vdW-DF-cx run on NiPtIr₂ (space group I-4m2), +0.75% biaxial strain parallel to (001) finished: volume = 13.6 Å³/atom
PBE0 run on PbHg2ZnS4 (space group Pmm2) finished: volume = 26.2 Å³/atom
PBEsol run on TiMg (space group P-6m2) finished: volume = 19.1 Å³/atom
r2SCAN+D3(BJ)-ATM run on Al₂Cu₂SeSTe₂ (space group C2) finished: volume = 23.2 Å³/atom
optPBE-vdW run on elpasolite InLiK₂F₆ finished: volume = 14.5 Å³/atom
AM05 run on Hf4CN3 (space group I4/mmm) finished: volume = 11.5 Å³/atom
PET-MAD-S 1.6 (machine-learned potential) run on BiAgFr₂Cl₆ (space group Fm-3m) finished: volume = 31.5 Å³/atom
PET-MAD-S 1.6 (machine-learned potential) run on orthorhombic lanthanum indate, uniaxial [100] strain of -0.75% finished: volume = 14.0 Å³/atom; vs lab value: unstrained LaInO3 (Pnma): volume 13.97 Å³/atom (295 K, diffraction)